Computed values

formula; space group; system; theory; remark; result; experiment
Co2Zn11; I-43m; -; rev-vdW-DF2; -; average volume per atom 13.6 A^3/atom; volume = 13.86 Å³/atom (296 K, diffraction)
aqueous Si-H hydrolysis of the SiGe model cluster Si(GeH3)2(OH)-H by H2O; -; 3 further explicit waters, in pure water, associative path; ωB97M-V/C-PCM//B3LYP-D4; this method missed its lab check; "complexation free energy at 25 °C (reactant complex minus separated reactants) 17.7 kJ/mol; ΔGIM relative to the sum of the isolated reactants (adduct intermediate, T = 25 °C) 96.1 kJ/mol; G_rel of the second TS (Si–H bond rupture with H transfer, 25 °C, zero at the isolated reactants) 108.9 kJ/mol; relative Gibbs energy of the post-reaction complex (25 °C, separated reactants as zero) -63.9 kJ/mol"; -
bare Rh(111); -; Mg atom (bonded to 6 C, and to 3 Rh of the surface) of intact adsorbed MgCp2, coverage 1.01 per nm²; r²SCAN ΔSCF on r²SCAN+rVV10 geometries; "its lab check passed, but had no case like this; partly dissociated, with a bond stretched by over 18%; its calibration, in a metal, may not carry over; at best metastable, as a reacted form is lower"; EB(Mg 2p3/2) (EF = 0, calibrated to one experimental line) 49.95 eV; -
free pair of neutral yttrium and gold atoms; -; lowest electronic state found, head-on collision, by centre-of-mass energy; scalar-relativistic ωB97M-V; not checked against measurements; "minimum internuclear distance at a collision energy of 1 eV 1.989 angstrom; minimum internuclear distance at a collision energy of 3 eV 1.895 angstrom; minimum internuclear distance at a collision energy of 10 eV 1.704 angstrom; minimum internuclear distance at a collision energy of 30 eV 1.471 angstrom; minimum internuclear distance at a collision energy of 100 eV 1.200 angstrom; minimum internuclear distance at a collision energy of 300 eV 0.963 angstrom"; -
fcc Cu asymmetric Σ75 grain boundary (3 -4 0)/(2 -11 10) (52.2°) with interstitial F; -; site ranked 2 of 62 from the most stable by a learned potential, 1.04 solute atoms per nm²; LAK + Landauer transport; "the same calculation in r2SCAN missed its lab check on pure metals' clean boundaries; the solute changed the boundary's structure"; "ΔRA relative to the clean boundary 0.075 fΩ m²; RA 0.277 fΩ m²; mean probability of electron backscattering at the interface 24.4 %; Landauer conductance divided by cross-sectional area 0.8816 ×10¹⁵ S/m²"; -
InGaZnO4 in the amorphous phase; -; O atom (bonded to 2 Ga and 1 Zn at 1.84 to 1.98 Å) (the higher in coupling of 2 such), defect-free, quenched sample 7; DFT (r2SCAN); "such values missed their lab check; a learned potential made the glass"; "¹⁷O C_Q 6.10 MHz; electric-field-gradient (EFG) asymmetry η 0.50"; -
bond scission of adsorbed MoOCl4 that gives MoOCl3* and Cl* on molybdenum (110); -; -; optB88-vdW//rev-vdW-DF2; "the same calculation in rev-vdW-DF2 missed its lab check; the saddle has no imaginary mode on a rigid slab; it probably has a faster way to split; the saddle is mainly another motion than the bond's breaking"; "activation barrier relative to the adsorbed reactant 0.00 eV; TS energy vs. gas-phase reactant -5.98 eV"; -
orthorhombic titanium disilicide; #70; point defect N_i, under 1 bar of N2, if no compound forms; PBEsol on rescaled r²SCAN geometries; not checked against measurements; "base-10 logarithm of the solid solubility of nitrogen at 100 °C in atoms per matrix atom -11.5; base-10 logarithm of the solid solubility of nitrogen at 400 °C in atoms per matrix atom -8.5; base-10 logarithm of the solid solubility of nitrogen at 800 °C in atoms per matrix atom -7.0"; -
alpha-quartz silica; -; O_i-O_i associate, charge 0, spin 1, about C1 symmetry, nucleus: O with 2 Si at 1.62 Å, 2.78 Å from the atom with the most spin; PBEsol on HSE06 geometries; -; "a_iso(¹⁷O) -2.15 MHz; anisotropic part b of the ¹⁷O hyperfine interaction (A∥ = a_iso + 2b) -0.79 MHz; CQ(¹⁷O) -5.35 MHz; Voronoi spin population of the atom 0.007 electrons"; -
aqueous equilibrium [Co(H2O)6]³⁺ + C6H5O7³⁻ ⇌ [Co(C6H5O7)(H2O)3] + 3 H2O; -; ligand, in any protonation state: citrate; ωB97M-V/C-PCM//B3LYP-D4 with no outer waters; the same calculation in ωB97M-V/SMD missed its lab check; log K for binding at 25 °C 68.0; -
ethylenediamine-mediated aqueous Si–N bond hydrolysis in the Si(NH2)3-NHSiH3 cluster model of SiN_x; -; 3 further explicit waters, etchant at 1 mol/L, associative path; PBE0-D3(BJ)/SMD//B3LYP-D4; this method missed its lab check; "complexation free energy at 25 °C (reactant complex minus separated reactants) 11.3 kJ/mol; Gibbs energy of activation Δ‡G for TS1 measured from the isolated reactants (formation of the Si-O bond, 25 °C) 64.7 kJ/mol; ΔG(INT1, adduct) at 25 °C relative to separated reactants 57.5 kJ/mol; ΔG of TS2 vs. separated reactants (H transfer, 25 °C) 55.0 kJ/mol; ΔG of the second intermediate vs. separated reactants (adduct, 25 °C) 49.5 kJ/mol; relative Gibbs energy of the third transition state (hydrogen transfer, 25 °C, separated reactants = 0) 47.9 kJ/mol"; -
monoclinic gallium oxide; -; Ca_Ga-C_O associate, charge 0, at a 6-fold site of Ga and a 3-fold site of O, C1 symmetry; DFT (r2SCAN); -; "d(C–O) at the defect 1.431 angstrom; total spin moment m_spin 1 Bohr magnetons"; -
MoSi2(10-11) surface reaction SiHBr3* → SiHBr2* + Br* (hexagonal crystal structure, Si-terminated slab); -; -; harmonic transition-state theory on optB88-vdW//rev-vdW-DF2; "the same calculation in rev-vdW-DF2 missed its lab check on barriers; the surface itself rearranges; the saddle is mainly another motion than the bond's breaking; further bonds break past the saddle"; log10 of the reverse rate constant in s⁻¹ at 300 °C, per site at unit coverages 1.5; -
intermediate IM1 of aqueous-phase Si–N cleavage by H2SO4 in the Si3N4 model cluster Si(NHSiH3)3-NH2; -; "3 further explicit waters, etchant at 1 mol/L, its parts already together, associative path; at this point: adduct"; B3LYP-D4/C-PCM; -; "r(Si–N_leaving) 2.018 angstrom; internuclear separation R(Si–O) of the new bond 1.837 angstrom; angle between the newly formed bond and the leaving-group bond 175 °"; -
atomic H adsorbed on Si(111), with one H on each top Si atom; -; coverage 0.87 per nm²; rev-vdW-DF2//r²SCAN+rVV10; "not checked against measurements; at best metastable, as a reacted form is lower in r2SCAN+rVV10; a bond of the surface opens"; "adsorption energy, negative when adsorption is favourable -0.91 eV; E_ads (vs. ½ H2) 1.52 eV"; -
alpha-AlF3 (01-12), 5-fold coordinated site; -; reaction Al* + 3 F* + HNMe2(g) → Al vacancy + AlF2(NMe2)(g) + HF(g) at a top Al atom (originally bonded to 5 F), 1.92 nm² cell; RPBE//r²SCAN+rVV10; r2SCAN+rVV10 missed its lab check on which materials etch; overall reaction energy per removed atom 4.16 eV; -
polar o-Hf0.5Zr0.5O2 with 12.5% of the cations replaced by Fe and 3.12% of the O sites left vacant as compensation; -; stress-free, one quasi-random Hf14Zr14Fe4O62 cell, uniform polarization reversal through the tetragonal structure; DFT (LDA); "the same calculation in r2SCAN+rVV10 missed its lab check; real films switch at far lower fields"; "Ec,int from the path's maximum slope, forward direction 10.8 MV/cm; backward-switching intrinsic Ec, from the steepest gradient of the energy–polarization path 3.9 MV/cm"; -
adsorbed cyclo[CH(SiCl3)CHCHCHCH] on the Ru/Si-terminated CsCl-type RuSi(110) surface; -; -; RPBE//rev-vdW-DF2; the same calculation in rev-vdW-DF2 missed its lab check; "surface binding energy of the adsorbate, Eb (negative if bound) 0.04 eV; formation energy (gas-phase reference states: HCl, SiH4, CH4, H2) 4.56 eV"; -
amorphous In-Ga-Zn-O (In:Ga:Zn = 2:1:3); -; "O atom (bonded to 2 In, 1 Ga and 1 Zn; 3.12 Å from the defect) at interstitial H (charge +1; as a hydroxyl; nearest metals Ga at 2.4 Å, In at 2.6 Å, In at 2.7 Å, In at 2.8 Å and In at 3.1 Å)"; DFT (r2SCAN); "not checked against measurements; a learned potential made the glass; without the cell's charged background, about 0.2 eV higher per unit of positive charge; with the core hole its sign may differ"; "initial-state O 1s core-level binding energy shift relative to the O average in the defect-free film 0.66 eV; initial-state ΔBE(O 1s) vs. the same atom without the defect 0.18 eV"; -
elementary step cyclo[CH(SiCl3)CHCHCHCH]_ads → Cp_ads + SiCl3_ads at the silicon-terminated TaSi2(10-12) surface; -; -; harmonic transition-state theory on rev-vdW-DF2; this method missed its lab check on barriers; "200 °C forward rate constant, log10(k/s⁻¹) -3.1; 300 °C forward rate constant, log10(k/s⁻¹) -0.2; 400 °C forward rate constant, log10(k/s⁻¹) 1.9; log10 of the reverse rate constant in s⁻¹ at 300 °C, per site at unit coverages -3.9; log10 of the probability of reaction per surface impingement from the gas at 300 °C -8.5"; -
Cl-covered monoclinic HfO2(-111), 9.2 Cl atoms/nm²; -; reaction Hf* + 4 Cl* + 2 Hacac(g) → Hf vacancy + HfCl2(acac)2(g) + 2 HCl(g) at a top Hf atom (originally bonded to 4 O and 3 Cl), 1.31 nm² cell; rev-vdW-DF2//r²SCAN+rVV10; "r2SCAN+rVV10 missed its lab check on which materials etch; includes the strain of a crowded layer; may include a rearrangement of the surface"; overall reaction energy per removed atom -0.02 eV; -
the aqueous cleavage of the Ge-Si bond of GeH(GeH3)(SiH3)-SiH3 (a cluster model of SiGe) by F⁻; -; 3 further explicit waters, etchant at 1 mol/L, an alternative to the lowest path found, direct path with no adduct; r²SCAN-D4/SMD//B3LYP-D4; "this method missed its lab check; rough, as a constrained structure stands in for a saddle; ωB97M-V's barriers for Ge and SiGe are far above those from measured etch rates"; maximum Gibbs energy rise from the reactants or any minimum to a later transition state at 25 °C 175.3 kJ/mol; -
hydroxylated wurtzite ZnO(0001) (5.6 bridging OH/nm²); -; "O atom (in C2H5O; bonded to C, and to Zn of the surface; accepting 2 H bonds from O) of reacted EtOH (split into C2H5O (on Zn) and H (on O)), coverage 0.92 per nm²"; r²SCAN ΔSCF on r²SCAN+rVV10 geometries; "the slab has an unscreened polarization field; the slab's own field lowers the top's lines by roughly 0.2 eV against the substrate's; other products may be lower"; "EB(O 1s) (adsorbate-free surface E_vac = 0, calibrated to one experimental line) 533.98 eV; O 1s binding energy shift relative to the substrate peak 0.70 eV; ΔBE_initial(O 1s) vs. substrate peak -0.31 eV"; -
sublimation 1/3 Al3(C4H9O)3Cl6(s) → AlC4Cl2H9O(g) (C4H9O has SMILES CCCC[O-]); -; molecular crystal, space group P-1, 4 formula units per primitive cell, an ordered model of a disordered crystal; r²SCAN-D4//rev-vdW-DF2; the same calculation in rev-vdW-DF2 missed its lab check on differences between like compounds; "ΔE_sub (static, no vibrations) 220.4 kJ/mol; estimated sublimation enthalpy ΔH_sub at 298 K (static ΔE_sub − 2RT) 215.5 kJ/mol"; -
an extra Cd atom in amorphous InGaZnO4; -; Fermi level at mid-gap; PBEsol on r²SCAN geometries; "not checked against measurements; a learned potential made the glass"; energetically favoured charge state 2 e; -
initially clean rutile TiO2(110) with 7.8 adsorbed HF molecules per nm²; -; 1.15 nm² cell; r²SCAN+rVV10; "a rebuilt layer, which a real surface needn't reach; from a provisional projection; sensitive to the slab's thickness"; "average ICOHP of the H-O bonds for added H coordinated to 1 O -8.23 eV; ⟨ICOBI⟩(H–O), added H, CN_O = 1 0.65"; -
hexagonal palladium silicide; #189; freestanding 0.32-nm-thick (11-20)-oriented thin film, 5 atomic layers, unlike faces with the top one Pd-terminated and cut 0.44 Å above the next Pd layer, 300 K, current along [0001]; PBEsol + non-self-consistent spin-orbit coupling on rescaled r²SCAN geometries; not checked against measurements; "G_ball/W 2.03 G₀/nm; Sharvin conductance per unit area 0.490 ×10¹⁵ S/m²; ballistic conductance per unit area normalised by its bulk value 1.03; conductivity relative to bulk at the same constant relaxation time 0.561"; -
the aqueous oxidation of the Si-Si bond of Si(SiH3)2(OH)-SiH3 (a cluster model of silicon) by H2O2 with F⁻; -; 3 further explicit waters, etchant at 1 mol/L, its parts already together, multistep oxidation; PBE0-D3(BJ)/SMD//B3LYP-D4; this method missed its lab check; "maximum Gibbs energy rise from the reactants or any minimum to a later transition state at 25 °C 70.9 kJ/mol; log10 of the reaction rate per bond in 1/s from the Eyring equation at 25 °C with the preassociated etchant complex at 1 M 0.4"; -
wurtzite Al0.75Sc0.25N with Si on 6.25% of the cation sites and compensating vacancies on 2.08% of the cation sites; -; (0001) film at +2% biaxial strain, one quasi-random Al32Sc12Si3N48 cell; DFT (LDA); not checked against measurements; "a-axis length 3.258 angstrom; lattice constant c 4.816 angstrom"; -
the reaction SiCl2SiCl3* → SiCl3* + SiCl2* on Si-terminated NiSi2(111); -; -; r²SCAN+rVV10//rev-vdW-DF2; not checked against measurements; ΔE of reaction with adsorbates at infinite separation -0.26 eV; -
amorphous Si3N4 with surface densities of 4.3 NH2 and 4.3 NH per nm²; -; "MoO2Cl2 adsorbed on a full inhibitor layer of pivalic acid (bound by tBuCOOH + NH2* → C5H9O2* + NH3; 3.4 per nm²), 1.16 nm² cell"; HSE06-D3(BJ)//r²SCAN+rVV10; "not checked against measurements; one patch of a glass that a learned potential made; the slab has a lower form"; energy change on adsorption of the intact molecule (negative if bound) -0.40 eV; -
MgO:Be (rock salt, 4 Be_Mg in 16 f.u.); -; one quasi-random cell, (111) film at +1% biaxial strain, space group P1, pseudocubic axes a ≤ b ≤ c; r²SCAN+rVV10; "this method missed its lab check; for one orientation of the dopants; r2SCAN+rVV10 missed a lab check of how strain shifts anatase's soft mode"; "soft-mode frequency ωs in the a direction 396 cm⁻¹; polar soft-mode frequency ωSM along b 416 cm⁻¹; c-axis soft-mode frequency 442 cm⁻¹; fraction of the a-axis ionic permittivity due to the soft mode 0.10; proportion of the ionic dielectric response along b arising from the soft phonon 0.07; soft-mode fraction of the ionic dielectric tensor component ε_ion,cc 0.12"; -